1. Ba2LaO6Ta (C2/m, #12), at 10 gigapascals: ωB97X calculated lowest direct band-gap energy E_dir 10.42 eV
2. K3Li2I5 (Imm2): r2SCAN meta-GGA (remark: doubtful) directionally averaged hole effective mass (harmonic mean) 1.592 m₀
3. AgS8Sc5 (F-43m, #216): DFT (PBEsol) compression modulus 78 GPa
4. MoNiTi2 (P4/mmm, #123): rev-vdW-DF2 lowest optical phonon frequency at Γ (imaginary shown as negative) 108.3 cm^-1
5. As2In3Sb (P31m, #157): PET-OMat-S (machine-learned potential) mean atomic volume 31.9 A^3/atom
6. w-BN (P63mc), -0.5% biaxial strain in the (11-20) plane: HSE06 hybrid DFT calculated lowest direct band-gap energy E_dir 9.951 eV [experiment: BN (hexagonal (h-BN), P63/mmc): smallest direct gap = 6.4 eV (film, 300 K, photocurrent spectroscopy)]
7. GePdTi (Pnma, #62): DFT (PBEsol) density of states N(E) averaged over approximately E_F ± 0.4 eV 0.470 states/eV per atom, G_VRH 78.03 GPa, Hill-averaged Young's modulus 202.9 GPa, polycrystalline Poisson's ratio ν (Hill average) 0.300, v_L (polycrystal) 5.749 km s⁻¹, S-wave velocity of the polycrystalline material 3.070 km s⁻¹
8. O4Sc4Se3 (Amm2, #38): DFT (PBEsol) (remark: without LO-TO splitting) highest phonon wavenumber at q = 0 (without LO–TO splitting) 541 cm^-1
9. Ge2Nb2TiY (P4mm, #99): HSE06 hybrid DFT calculated bandgap energy 0.00 eV
10. HfSnGe2O8 (C2/m): r2SCAN meta-GGA (remark: without LO-TO splitting) highest phonon wavenumber at q = 0 (without LO–TO splitting) 816 cm^-1
11. C2SiV (R3m, #160): PET-MAD-S 1.6 (machine-learned potential) G_VRH 105.1 GPa, Hill-averaged Young's modulus 272.2 GPa, C11 392.0 GPa, C12 118.0 GPa, C13 149.9 GPa, C33 374.5 GPa
12. ordered Ga0.75Al0.25P0.25As0.75 (Amm2, #38): DFT (PBEsol) lowest optical phonon frequency at Γ (imaginary shown as negative) 59.03 cm^-1
13. Gd3KNa2S6 (C2/m, #12): HSE06 hybrid DFT mean atomic volume 24.6 A^3/atom
14. GeMoTi (Pmm2, #25), in the TiNbGe lattice: HISS density of states N(E) averaged over approximately E_F ± 0.2 eV 0.360 states/eV per atom
15. Ge3Si2Sn (I-4m2, #119), uniaxial strain ∥ [001]: -1%: r2SCAN meta-GGA mean strain normal to the load axis 0.281 %
16. Cl2Mg2Se (P-3m1, #164): HSE06+D3(BJ) calculated lowest direct band-gap energy E_dir 4.189 eV
17. LaRh2Pt3 (Cmmm): r2SCAN meta-GGA enthalpy of formation -0.68 eV atom⁻¹
18. zinc metasilicate ilmenite, at 2.5 gigapascals: BEEF-vdW mean atomic volume 9.3 A^3/atom [experiment: ZnSiO3 (C2/c) at ambient pressure: volume = 11.05 Å³/atom (diffraction)]
19. Al5As3In2P4 (R3m, #160): MACE-MPA-0 (machine-learned potential) (remark: without LO-TO splitting) highest phonon wavenumber at q = 0 (without LO–TO splitting) 417 cm^-1
20. Ca2NaOP (P4/mmm, #123): r2SCAN meta-GGA electron effective mass 0.28 m₀
21. Ni7Ru (Fm-3m, #225): HSE06 hybrid DFT net magnetization 1.10 Bohr magnetons per atom
22. Ag2CdGeSe3S (Cm): DFT-LDA (remark: doubtful: it includes the strain energy of another functional's geometry) enthalpy of formation -0.25 eV atom⁻¹
23. ordered BeCd0.25Zn0.75Se2 (P3m1, #156): r2SCAN meta-GGA density ρ 4.917 g cm⁻³, mean nearest-neighbour (NN) spacing 2.313 angstrom, unit cell dimension a 3.848 angstrom, c 25.72 angstrom, mean bond length between the Se site and its 4 nearest neighbours 2.381 angstrom
24. titanium aluminide (P-6m2, #187): r2SCAN meta-GGA density of states N(E) averaged over approximately E_F ± 0.2 eV 1.178 states/eV per atom, average v_F 3.124 10⁵ m/s